OFR2 gives Mn2C (space group Pnnm) (spins up-up-down-down) a magnetization M of 0.00 Bohr magnetons per atom.

HSE06 gives ordered Cd₀.₈Hg₀.₂S₀.₈Te₀.₂ (space group Cm) ((001) in-plane biaxial strain of +1.6%) a largest S–ligand distance in the first coordination shell of 2.590 Å and a perpendicular strain ε⊥ along the (001) normal of -1.988 %.

HISS gives KPtH₃ (space group P6₃/mmc) a volume per atom of 15.1 Å^3/atom.

AM05 predicts that cubic ScPb₂TaO₆ (pressure: 3 GPa) has a hole eff. mass (directional harmonic avg.) of 0.456 m_0.

Measurements on MnCo2Ge (Fm-3m) find an ordered moment of 3.25 μB (for Mn, XMCD). BLYP predicts that full-Heusler MnCo₂Ge has an average DOS within approximately ±0.2 eV of the Fermi level of 0.361 states/eV per atom, an average electron speed at the Fermi level of 4.811 10⁵ m/s, a spin polarization near EF of 80.99 % and a maximum site-projected spin moment of 3.039 μB.

Experiment gives LuI3 (R-3) a band gap of 4.2 eV. HSEsol gives LuI₃ (space group P6₃/m) a theoretical energy gap of 3.16 eV.

WC predicts that Pt₂Si₃ (space group P6₃/mmc) (uniaxial strain ε = +1% along [112̄0]) has an average DOS within approximately ±0.2 eV of the Fermi level of 0.293 states/eV per atom.

vdW-DF gives Ca₆AlSnO₂ (space group Fm3̄m) (+3% biaxial (001) strain at constant perpendicular cell length) an average DOS within approximately ±0.2 eV of the Fermi level of 0.570 states/eV per atom.

PBEsol gives Co₅Si₃ (space group Cmmm) an E_f of -0.58 eV atom⁻¹.

HSE06 predicts that AuCd₂InSe₄ (space group Cm) (remark: doubtful: it includes the strain energy of another functional's geometry) has an E_f of -0.56 eV atom⁻¹.

TM predicts that ordered GaP₀.₂₅As₀.₂₅Sb₀.₅ (space group Amm2) (remark: doubtful: the cell isn't fully relaxed) has a median energy of optical transitions of 3.509 eV.

PBEsol predicts that La₃Pd₄Zn₄ (space group Immm) has an average DOS within approximately ±0.4 eV of the Fermi level of 0.541 states/eV per atom, a shear modulus (VRH average) of 20.25 GPa, a polycrystalline Young's modulus (Hill) of 56.56 GPa, a Poisson's ratio (Hill) of 0.397, a polycrystalline longitudinal sound velocity of 3.750 km/s and a polycrystalline shear wave velocity of 1.551 km/s.